Simulation summary

Experiment gives Bi (phase not stated) a band gap of 0.8 eV (monolayer, planar honeycomb bonded to SiC(0001), topologically nontrivial gap).
Task: estimate the r²SCAN+D3(BJ) result for elemental bismuth (No. 129) (remark: doubtful).
Answer: calculated bandgap energy 0.0 eV

Q: What does HSE06@PBE give for BiSb₃SeTe₅ (No. 8) (under biaxial strain of +2.4% in the (100) plane)?
A: The calculated bandgap energy is 0.0 eV.

Q: What does HSE06@PBE give for KLaHf2O6 (P4/mmm)?
A: The calculated bandgap energy is 5.2 eV.

Q: What does HSE06+D3(BJ) give for ordered AlP₀.₂₅As₀.₇₅ (No. 215)?
A: The calculated bandgap energy is 2.0 eV.

Q: What does PBE0@PBE give for O₆SnSr₂Zr (No. 87)?
A: The calculated bandgap energy is 6.8 eV.

Q: What does HSE06@PBE give for ordered Al₀.₂₅Ga₀.₇₅Sb (No. 8)?
A: The calculated bandgap energy is 0.8 eV.

Experimentally, Si (phase not stated) at ambient pressure has a band gap of 1.17 eV (near 0 K).
Task: estimate the DFT (LDA) result for simple cubic elemental silicon (under 2.5 GPa).
Answer: calculated bandgap energy 0.0 eV

As measured, MoSSe (P3m1) has an optical gap of 1.78 eV (film, 1 layer, 0 K, photoluminescence of the neutral exciton).
Q: What does DFT-HSE06 give for MoSSe (No. 187) ([1-100], [0001] shear strain component = +4.5%)?
A: The calculated bandgap energy is 1.1 eV.